Simulation summary

## Pd2Cd3 (space group No. 164)
MS2 results
DOS within ~0.2 eV of EF: 0.386 states/eV per atom

## antifluorite lithium telluride, 4.5 GPa
GW (G0W0@PBE) results
calculated E_gap: 3.39 eV

## rhombohedral BTO (space group No. 160), -3% [0001] uniaxial strain
PBEsol results
min. optical phonon freq. at Γ (imag. as negative): 119.9 cm⁻¹

## rock-salt lithium chloride
PBE+D3(BJ) results
average volume per atom: 15.9 Å³/atom
experiment: volume = 17.00 Å³/atom (diffraction)

## α-tantalum hemicarbide
r²SCAN results
DOS within ~0.2 eV of EF: 0.220 states/eV per atom
average Fermi velocity: 4.999 10⁵ m/s
Drude plasma energy ħω_p averaged over directions: 3.809 eV
intraband plasma frequency ωp (E ∥ ab): 3.665 eV
ħω_p,c: 4.083 eV
product of resistivity and electron mean free path, averaged over directions: 22.42 10⁻¹⁶ Ω m²

## YGa2 (space group No. 191)
r²SCAN results
DOS within ~0.2 eV of EF: 0.361 states/eV per atom
average Fermi velocity: 6.849 10⁵ m/s
Drude plasma energy ħω_p averaged over directions: 4.878 eV
intraband plasma frequency ωp (E ∥ ab): 5.128 eV
ħω_p,c: 4.333 eV
product of resistivity and electron mean free path, averaged over directions: 15.30 10⁻¹⁶ Ω m²

## β-tin (space group No. 141)
PBE results
DOS within ~0.2 eV of EF: 0.499 states/eV per atom
average Fermi velocity: 12.37 10⁵ m/s
energy relative to the diamond cubic phase: 45.01 meV per atom

## HfNbC2 (space group No. 123), constrained to the TaNbC2 lattice
PBEsol results
electron-phonon resistivity at 300 K: 14.2 μΩ·cm

## HgAl2Se4 (space group No. 82), constrained to the HgAl2S4 lattice
PET-MAD-S 1.6 (machine-learned potential) results
bulk modulus B0: 71 GPa
experiment: unstrained HgAl2Se4 (defect chalcopyrite, I-4): bulk modulus = 66 GPa

## HfRu3 (space group Pm-3m)
LDA results
DOS within ~0.2 eV of EF: 1.088 states/eV per atom
average Fermi velocity: 4.643 10⁵ m/s

## Ta2Nb3 (space group R-3m)
LDA (VWN) results
DOS within ~0.2 eV of EF: 1.313 states/eV per atom

## defect chalcopyrite zinc indium selenide
PBEsol results
electron band mass: 0.10 m_e

## Li (space group Fm-3m)
PBEsol results
density ρ: 0.573 g/cm³
mean nearest-neighbor separation: 3.052 Å
lattice parameter along the a axis: 4.316 Å
avg. NN distance at the Li site (12 neighbors): 3.052 Å
experiment: density = 0.5445 g/cm³ (ccp, 78 K), a = 4.379 Å (β, fcc, low-temperature form)

## diamond (carbon), +1% isotropic strain within the (001) plane
GFN1-xTB (tight binding) results
calculated direct band gap: 5.660 eV
experiment: unstrained C (diamond, Fd-3m): smallest direct gap = 7.3 eV (298 K)

## ordered AlP0.5As0.5 (space group No. 160)
LDA results
formation energy from the elements: -0.53 eV/atom

## zinc-blende gallium(III) phosphide
PBE+D3(BJ) results
calculated E_gap: 1.60 eV
experiment: band gap = 2.3 eV (zinc-blende, indirect)